DFT results

## AgAlTiTe4 (I-4)
MACE-MPA-0 (machine-learned potential) results
softest optical mode frequency at q = 0 (negative if unstable): 32.06 cm^-1

## D03 Fe3Si, uniaxial strain ε = +2.4% along [001]
hybrid DFT (HSE06) results
remark: doubtful
volume: 11.7 Å3/atom
experimental value: unstrained Fe3Si (Fm-3m): volume 11.34 Å³/atom (diffraction)

## FeNi5 intermetallic (P-62m)
PET-OMat-S (machine-learned potential) results
C44: 69.14 GPa
VRH Poisson's ratio: 0.295
polycrystalline longitudinal sound velocity: 5.757 km s⁻¹
S-wave velocity of the polycrystalline material: 3.105 km s⁻¹
elastic-constant Debye temperature TD: 465.1 K

## Hg2Zn2S3Te (R3m), biaxially strained by -0.5% in the (11-20) plane
DFT (r2SCAN) results
out-of-plane strain ε⊥ for the (11-20) orientation: 0.589 %

## BaSn intermetallic (P6_3/mmc)
mBEEF results
volume: 43.3 Å3/atom
experimental value: BaSn (Cmcm): volume 38.53 Å³/atom (diffraction)

## PtAl5 intermetallic (P-3m1)
DFT-PBEsol results
D(E) averaged from about 0.2 eV below to about 0.2 eV above EF: 0.382 states/eV per atom

## magnesium oxide (MgO4) (P2/m)
DFT-PBEsol results
remark: doubtful: a missing or small moment may come from starting with too little spin, or none
D(E) averaged from about 0.2 eV below to about 0.2 eV above EF: 0.451 states/eV per atom

## Cu2C3S3 (P-1), 6 GPa
DFT-PBEsol results
volume: 12.3 Å3/atom

## strontium copper oxide (SrCu2O2) (I4_1/amd), uniaxial strain ε = +1.5% along [110]
DFT (r2SCAN) results
calculated VBM–CBM gap: 2.09 eV
experimental value: unstrained SrCu2O2 (I41/amd): band gap 3.3 eV (298 K)

## Cu2CdSiSe2Te2 (C2)
WC results
volume: 24.6 Å3/atom

## AgGe2As3 (Cc)
DFT (r2SCAN) results
volume: 23.9 Å3/atom

## Ti6NO (R-3)
DFT (LDA) results
remark: doubtful: it includes the strain energy of another functional's geometry
E_form: -1.43 eV/atom